{"compound": "FeSn2SbO8", "space_group": "P2", "system": "(111) surface", "method": "r2SCAN+U", "remark": "may be polar", "surface energy [J/m^2]": 1.48}
{"compound": "trigonal B2P2O7F2", "space_group": "P3", "method": "hybrid DFT (HSE06)", "calculated VBM–CBM gap [eV]": 8.91}
{"compound": "stibiocolumbite (NbSbO4)", "method": "hybrid DFT (HSE06)", "average volume per atom [Å³ per atom]": 13.7, "measured": "volume 13.47 Å³/atom (diffraction)"}
{"compound": "orthorhombic BaCeO3", "space_group": "Pnma", "system": "(121)-oriented surface", "method": "DFT (r2SCAN)", "surface energy [J/m^2]": 0.89}
{"compound": "Ru2Ir", "space_group": "P63/mmc", "system": "wavelength: 633, thickness: 10", "method": "DFT-PBEsol", "lowest plasma energy ħω_p over all polarisations [eV]": 7.08, "intermediate principal plasma energy normalized to the largest": 1, "reflectance (633 nm) [%]": 76, "localized surface plasmon resonance quality factor −ε1/ε2 at 633 nm": 0.61, "CIELAB L*": 89, "CIE a*": 0.00}
{"compound": "orthorhombic TiTaB2", "space_group": "Pmc2_1", "method": "DFT-PBEsol", "bulk modulus B0 [GPa]": 261}
{"compound": "tetragonal MgTi4N5", "space_group": "I4/m", "method": "DFT-PBEsol", "ΔHf [eV atom⁻¹]": -1.75}
{"compound": "orthorhombic Ge3SiO8", "space_group": "Pmmm", "system": "temperature: 300", "method": "DFT (r2SCAN)", "lattice thermal conductivity κL in the c direction at 300 K from the phonon BTE with the r2SCAN functional [W m⁻¹ K⁻¹]": 52.62}
{"compound": "triclinic Al6As4O15", "space_group": "P-1", "method": "HSEsol", "calculated lowest direct bandgap [eV]": 5.50, "density [g/cc]": 3.68, "ΔE vs. competing phases [meV/atom]": 38}
{"compound": "WC-type ZrTe", "system": "(10-11)-oriented surface", "method": "DFT (r2SCAN)", "surface energy [J/m^2]": 1.10}
{"compound": "rhombohedral Ga3Al5O12", "space_group": "R-3", "system": "treated as non-magnetic", "method": "hybrid DFT (HSE06)", "ΔHf [eV atom⁻¹]": -2.68}
{"compound": "rhombohedral Ru3OsSi4", "space_group": "R3", "system": "(12-32)-oriented surface", "method": "DFT (r2SCAN)", "remark": "may be polar", "surface energy [J/m^2]": 2.52}
{"compound": "CuBe4O4F", "space_group": "P3m1", "method": "r2SCAN+U", "density [g/cc]": 3.88, "ΔE vs. competing phases [meV/atom]": 45}
{"compound": "ScTi2W2MoC6", "space_group": "R3m", "method": "DFT (r2SCAN)", "density [g/cc]": 8.97, "ΔE vs. competing phases [meV/atom]": 21, "cohesive energy (E_coh) [eV atom⁻¹]": 7.27, "N(EF) [per eV per atom]": 0.22}
{"compound": "tetragonal HfTaWB2", "space_group": "P4/mbm", "method": "DFT-PBEsol", "bulk modulus B0 [GPa]": 266}
{"compound": "orthorhombic MgAu2O4", "space_group": "C222_1", "system": "(131)-oriented surface", "method": "DFT (r2SCAN)", "remark": "may be polar", "surface energy [J/m^2]": 1.42}
{"compound": "hexagonal Ca3CoN3", "space_group": "P6_3/m", "method": "DFT (r2SCAN)", "density [g/cc]": 3.34, "ΔE vs. competing phases [meV/atom]": -14, "cohesive energy (E_coh) [eV atom⁻¹]": 4.47}
{"compound": "monoclinic OsTeSe", "space_group": "P2_1/c", "method": "r2SCAN+rVV10", "density [g/cc]": 10.98, "cohesive energy (E_coh) [eV atom⁻¹]": 4.72, "N(EF) [per eV per atom]": 0.049}
{"compound": "cubic ScPd2Sb", "space_group": "Fm-3m", "method": "r2SCAN+rVV10", "ΔHf [eV atom⁻¹]": -0.86}
{"compound": "monoclinic TaNb4C4N", "space_group": "C2/m", "method": "DFT (r2SCAN)", "rigidity modulus [GPa]": 199, "Young's modulus [GPa]": 493}
{"compound": "rhombohedral La8Pt3Te5", "space_group": "R-3m", "method": "r2SCAN, from the optical spectrum", "Drude plasma energy ħω_p [eV]": 1.62}
{"compound": "tetragonal La2InH", "space_group": "P4/nmm", "system": "spin-orbit: if heavy", "method": "linear response in r2SCAN", "remark": "relaxed again to a volume 9% larger than its try's", "EPC constant λ (r2SCAN, SOC-corrected where applicable)": 0.27}
{"compound": "tetragonal Cu2HgTiTe4", "space_group": "P-42m", "method": "DFT (r2SCAN)", "density [g/cc]": 6.30, "ΔE vs. competing phases [meV/atom]": -14, "cohesive energy (E_coh) [eV atom⁻¹]": 3.18}
{"compound": "monoclinic Sc10O6Se9", "space_group": "C2/m", "system": "(100)-oriented surface", "method": "r2SCAN+rVV10", "surface energy [J/m^2]": 0.92}
{"compound": "Nb2VO4", "space_group": "Pnnm", "method": "r2SCAN+U", "density [g/cc]": 6.19, "ΔE vs. competing phases [meV/atom]": -17}
{"compound": "tetragonal LiBe4V3N8", "space_group": "P-4", "method": "DFT (r2SCAN)", "net magnetization [μB/atom]": 0.00}
{"compound": "CuAu2VTe4", "space_group": "P-42m", "system": "temperature: 600, bands: hse06, carriers: holes, doping: 19", "method": "phonons at Γ and the response to a field (r2SCAN)", "static dielectric constant εs (AMSET input)": 12.4, "effective PO phonon energy ħω_PO [meV]": 10}
{"compound": "orthorhombic NaC6", "space_group": "Immm", "system": "spin-orbit: if heavy", "method": "linear response in r2SCAN", "λ": 0.82}
{"compound": "La3Ga5O12", "space_group": "C2", "method": "hybrid DFT (HSE06)", "calculated VBM–CBM gap [eV]": 4.62}
{"compound": "trigonal BaBi2O", "space_group": "P-3m1", "method": "DFT (r2SCAN)", "rigidity modulus [GPa]": 11, "Young's modulus [GPa]": 29}
{"compound": "tetragonal LiAl(CN2)2", "space_group": "I-42d", "method": "B3LYP", "εs": 5.4}
{"compound": "AgO", "space_group": "P2/c", "method": "DFT (r2SCAN)", "net magnetization [μB/atom]": 0.00}